DFT results

At the WC level, a neutral Cu interstitial in KHO (P21/c) (24-atom cell) shows a net spin moment of the cell of 0.958 μB and a largest spin moment on one atom of 0.353 μB. At the LDA level, CoNiAs (P-62m, hexagonal) shows a density of states within about 0.4 eV of the Fermi level of 0.911 states/eV per atom. At the PET-MAD-S 1.6 (machine-learned potential) level, Pd6CuAl2(001) (Fmmm, orthorhombic) (film thickness 12.1 Å) shows a surface energy of 1.64 J/m2. At the SCAN+rVV10 level, SrIr2Si2 (P4/nmm, tetragonal) shows a theoretical band gap of 0.00 eV. According to r2SCAN, V3PdCu (I4mm, tetragonal) has a density of states within about 0.2 eV of the Fermi level of 0.829 states/eV per atom. At the PBEsol level, CoNi2Au3Sn6 (C2/m, monoclinic) shows a volume of 19.1 Å³/atom. According to HSE06, Cl substituting for S (site 5 of 6) in Mg3CdZn2S6 (R3m) (1 in 18) has a theoretical gap between filled and empty levels of 0.000 eV. At the r2SCAN level, NaBa2RuO6 (Fm-3m) shows a formation energy of -2.03 eV/atom. At the r2SCAN+D3(BJ) level, neutral Cu on the In site in Au4Cu3In (C2/m, monoclinic) (calculated in a cell of 32 atoms) shows a density of states within about 0.4 eV of the Fermi level of 0.300 states/eV per atom. According to r2SCAN, Sb3AsAg4Se8 (R-3m, rhombohedral) has a formation energy of -0.17 eV/atom. According to HSE06, La2FeCoSn2N2 (P-4m2, tetragonal) has a magnetic moment of 0.49 μB/atom. At the r2SCAN+rVV10 level, Mg2MnI4Br2 (C2/m, monoclinic) shows a mean distance from I to its 3 nearest neighbours of 2.902 Å and a mean distance from Br to its 3 nearest neighbours of 2.705 Å. According to r2SCAN+rVV10, the (11-20) surface of CaCuAs (P-6m2) (10.2 Å film) has a density of states within about 0.2 eV of the Fermi level of 0.129 states/eV per atom. At the r2SCAN level, a (100) thin film of dinickel silicide (about 8 Å thick, with cobalt in place of the outermost nickel) shows a density of states within about 0.2 eV of the Fermi level of 0.321 states/eV per atom, a spin polarisation near the Fermi level of 20.91 % and a largest spin moment on one atom of 1.574 μB. According to r2SCAN, the neutral Fe vacancy (next to 4 Co and 4 Fe) in MnFe3Co (I4mm, tetragonal) (supercell size: 25 atoms, reference: pure elements) (remark: doubtful: it includes the strain energy of another functional's geometry) has a formation energy of 2.51 eV. According to PET-MAD-S 1.6 (machine-learned potential), MoPt3Cu2(101) (P4/mmm, tetragonal) (film thickness 10.7 Å) (remark: doubtful: the cell, or its vacuum, may be too small for this result) has a surface energy of 2.33 J/m2. At the r2SCAN level, Hf on the Ta site in strontium yttrium tantalate (P2_1/c, monoclinic) (1/4 substitution) shows a net spin moment of the cell of 1 μB and a largest spin moment on one atom of 0.133 μB. At the HSE06+D3 level, a sheet of NaTaBr6 (C2/m) (2 layers) (remark: doubtful) shows an electron effective mass of 1.55 m_e. Measurements on In0.75Ga0.25P (P63mc) find a band gap of 1.6 eV (nanostructure, 10 K, photoluminescence assigned to band-to-band emission). At the r2SCAN level, the (100) surface of In3GaP4 (I-42m) (5.8 Å film) shows a theoretical smallest direct gap of 1.200 eV. At the PBEsol level, Ag2Pd3Sn(010) (C2/m, monoclinic) (film thickness 6.2 Å) shows a work function of 4.60 eV. At the HSE06 level, a (110) film of IrPtGe4 (about 8 Å thick) (remark: doubtful) shows a density of states within about 0.2 eV of the Fermi level of 0.345 states/eV per atom. At the MACE-MPA-0 (machine-learned potential) level, a neutral In-on-P antisite (site 1 of 3) in In6N2P3Sb (Pm) (24-atom cell, from the pure elements) shows a formation energy of 1.82 eV. According to WC, VW3(110) (Fm-3m, cubic) (film thickness 4.4 Å) (remark: doubtful) has a density of states within about 0.2 eV of the Fermi level of 1.216 states/eV per atom. According to r2SCAN, tungsten diarsenide(110) (Cmc2_1, orthorhombic) (film thickness 12.6 Å) has a density of states within about 0.2 eV of the Fermi level of 0.355 states/eV per atom.